Formula; Space group; Theory; Remark; ΔH_f [eV atom⁻¹]; measured
zircon-type LuPO4; I41/amd; DFT-PBE; -; -2.92; formation enthalpy -1956 kJ/mol (powder, 298.15 K, oxide-melt solution calorimetry)
Pd1 S3 Sr2; Immm, no. 71; SevenNet-l3i5 (machine-learned potential); -; -1.47; -
Al2 Si2 Sr1; P-3m1, no. 164; DFT-PBE; -; -0.30; -
Mo5 Nb1 Pt2; P-4m2, no. 115; DFT-PBE; doubtful: it includes the strain energy of another functional's geometry; -0.16; -
Al2 As3 B1; P3m1, no. 156; PET-OMAD-S (machine-learned potential); -; -0.10; -
Al1 As1 N1 Y1; P3m1, no. 156; DFT-r2SCAN; -; -1.32; -
Ge2 Ta1 Ti1; P4mm, no. 99; DFT-PBE; -; -0.30; -
TiSi3C4; P3m1; DFT-PBEsol; -; -0.17; -